At the DFT (r2SCAN) level, Li2PbNb2O7 (I4/mmm) shows a mean atomic volume of 11.8 Å3/atom.
At the DFT-PBE level, LaYNb2O8 (C2) (-1% uniaxial strain along [010]) shows a mean atomic volume of 13.4 Å3/atom.
At the TPSS level, Hf2N2S (P-3m1, no. 164) shows a mean atomic volume of 14.3 Å3/atom.
At the GW (G0W0@PBE) level, TiRuO3 (R-3) shows a computed E_g^dir of 1.143 eV.
According to PET-OMat-S (machine-learned potential), CoMnSSe (R3m, no. 160) (remark: doubtful) has an incompressibility of 92 GPa.
At the DFT-PBE level, MoWO5 (Amm2, no. 38) (lattice fixed to that of TiWO5) shows a density of states N(E) averaged over approximately E_F ± 0.2 eV of 0.422 states/eV per atom.
According to PET-OMAD-S (machine-learned potential), Ta2Nb2Si3Ge (Pm, no. 6) has an incompressibility of 172 GPa.
According to DFT-PBEsol, a sheet of GeSb2Te4 (GST-124) (biaxial strain ε_∥ = -2%) (remark: doubtful) has an ionization potential (IP) of 4.34 eV.
At the DFT-PBEsol level, Mg3SiGe2N6 (P31m, no. 157) (P31m-ordered, unlike-pair fraction 33%) shows a mass per unit volume of 3.942 g/cc, a mean distance to the closest neighbouring atom of 1.838 Å, a length of lattice vector a of 5.487 Å and a lattice constant c of 10.67 Å.
At the PET-OMAD-S (machine-learned potential) level, AgGeAs (P42/mmc, no. 131) shows an elastic constant C44 of 3.93 GPa.
According to PET-OMat-S+D3(BJ) (machine-learned potential), Al2PAs (R3m, no. 160) (lattice fixed to that of Ga2PAs) has an incompressibility of 80 GPa.
According to SCAN, LaYAl2O6 (I-42m, no. 121) (1.5 GPa) has a mean atomic volume of 10.4 Å3/atom.
According to rSCAN, CsCl-type NiMn (20 GPa) has a density of states N(E) averaged over approximately E_F ± 0.2 eV of 0.540 states/eV per atom, an average Fermi velocity of 4.378 10⁵ m/s, a spin polarization near E_F of -48.53 % and a maximum local spin moment of 3.624 μ_B.
At the EAM (force field) level, Fe2Co3Pt (Cmmm, no. 65) ((100) biaxial strain, ε = +0.8%) shows a strain energy of 1.727 meV per atom and a half-trace of the in-plane stress tensor (compression negative) of 2.964 GPa.
At the PET-OMat-S (machine-learned potential) level, RuMoS5 (I4mm) (remark: without LO-TO splitting) shows a top zone-centre optical mode of 523 cm^-1.
In the lab, unstrained MoS2 (R3m) shows a volume of 17.68 Å³/atom (diffraction). At the DFT (LDA) level, 3R-molybdenum(IV) sulfide (R3m, no. 160) ((0001) biaxial strain, ε = +0.75%) shows a mean atomic volume of 17.0 Å3/atom.
According to LAK, MAX-phase Ti2CGe (uniaxial [0001] strain of -0.75%) (remark: doubtful: it includes the strain energy of another functional's geometry) has a strain energy of 2.357 meV per atom.
At the DFT (r2SCAN) level, Bi2Sb2P3Br3 (Cm, no. 8) shows a density of states N(E) averaged over approximately E_F ± 0.2 eV of 0.266 states/eV per atom.
As measured, HfPt (Pm-3m) has a volume of 16.85 Å³/atom (diffraction). At the DFT (r2SCAN) level, B2 HfPt (Pm-3m, no. 221) shows a mean atomic volume of 18.1 Å3/atom.
According to PET-OMAD-S+D3(BJ) (machine-learned potential), AgInCl4 (C2/m, no. 12) ((100) biaxial strain, ε = -0.75%) has a lowest zone-center optical phonon frequency (negative if imaginary) of 37.48 cm^-1.
According to DFT-PBEsol, Fe2PtPd (Pmm2, no. 25) has a mass per unit volume of 12.92 g/cc, a mean distance to the closest neighbouring atom of 2.625 Å, a length of lattice vector a of 3.769 Å, a cell parameter along the b axis of 3.774 Å, a lattice constant c of 11.20 Å and a mean Pd-site bond distance (CN = 12) of 2.672 Å.
At the DFT-PBE level, TiSiO4 (titanium orthosilicate) (P2, no. 3) shows a mean atomic volume of 16.7 Å3/atom.
According to MACE-MPA-0 (machine-learned potential), Li2TeO3 (lithium tellurite) (Cc, no. 9) has a formation enthalpy of -1.73 eV/atom.
At the PBE+D3(BJ) level, BiSbTe3 (P21/m, no. 11) ((001) biaxial strain, ε = -1%) (remark: doubtful: the gap is so narrow that the bands may be inverted) shows an average electron effective mass of 0.09 m₀.